DFT results

According to r2SCAN+rVV10, K2LiTl3Cl6 [No. 12] has a mean atomic volume of 28.4 Å3/atom.
According to r²SCAN, Zr5GaGe3 [No. 193] has a mean atomic volume of 19.0 Å3/atom.
At the r²SCAN level, CuGaZrSe3 [Cmcm] shows a mean atomic volume of 22.1 Å3/atom.
At the r²SCAN level, MgZrIn6 [No. 123] shows a mean atomic volume of 23.0 Å3/atom.
According to r²SCAN, BaSn2 [No. 164] has a mean atomic volume of 35.9 Å3/atom. Measurements on it find a volume of 34.65 Å³/atom (293 K, diffraction).
At the r²SCAN level, MgSn [No. 38] shows a mean atomic volume of 24.0 Å3/atom.
At the r²SCAN level, La2RuIr3Si4 [P-4m2] shows a mean atomic volume of 17.6 Å3/atom.
At the r²SCAN level, Co2Rh3Pt3 [Pmmm] shows a mean atomic volume of 13.9 Å3/atom.
According to r2SCAN+rVV10, BaAgBi2 [No. 129] has a mean atomic volume of 32.0 Å3/atom.
At the r²SCAN level, La3Y5S8 [R-3m] shows a mean atomic volume of 22.7 Å3/atom.
At the r2SCAN+rVV10 level, K3TlIn2Cl6 [C2/m] shows a mean atomic volume of 31.1 Å3/atom.
According to r²SCAN, Hf2V2Ru [No. 139] has a mean atomic volume of 17.0 Å3/atom.